Calculated properties

## rutile tin dioxide [P4₂/mnm], +1.5% biaxial strain in the (001) plane
PBEsol results
directionally averaged hole effective mass (harmonic mean): 1.430 m_0
Hill shear modulus: 86.19 GPa
VRH-averaged elastic modulus E: 221.4 GPa
single-crystal elastic constant C11: 207.4 GPa
single-crystal elastic constant C12: 134.3 GPa
experiment: unstrained SnO2 (P42/mnm): shear modulus 101.8 GPa (single crystal, average of measured elastic constants), Young's modulus 263 GPa (298 K), C12 177 GPa (single crystal, ultrasonic pulse superposition); unstrained SnO2 (cassiterite (rutile structure), P42/mnm): C11 261.7 GPa (298 K)

## 3C-silicon carbide
PBEsol results
single-crystal elastic constant C44: 244.9 GPa
ν_H: 0.169
Vickers hardness H_V from an empirical formula: 28.37 GPa
longitudinal acoustic velocity (polycrystalline average): 12.10 km s⁻¹
transverse sound velocity v_t of the polycrystalline aggregate: 7.637 km s⁻¹
elastic-constant Debye temperature T_D: 1149 K
experiment: C44 256 GPa (zinc blende (3C, beta), quoted earlier experiment), Poisson's ratio 0.17 (3C, 298 K, isotropic aggregate average from single-crystal elastic constants), Vickers hardness 26 GPa (β), longitudinal speed of sound 11.2 km/s (cubic), Debye temperature 1200 K (3C); SiC (phase not stated): transverse speed of sound 7.27 km/s (approximate)